beta-tin nitride
functional: HSE06 hybrid DFT
computed E_g (direct): 1.383 eV
measured: Sn3N4 (Fd-3m): band gap = 1.6 eV (powder, soft X-ray absorption and emission spectroscopy)

PdPtS2, (100) film, about 9 Å thick ({101} on the underlying tetragonal axes)
functional: DFT (PBE)
electron affinity (EA): 5.2 eV

InAl2N3(11-20) surface in P3m1, 4.9 Å slab
functional: HSE06@PBE
electron affinity (EA): 4.1 eV

Li4SrN2 in I41/amd
functional: vdW-DF-cx
electron band mass: 0.27 mₑ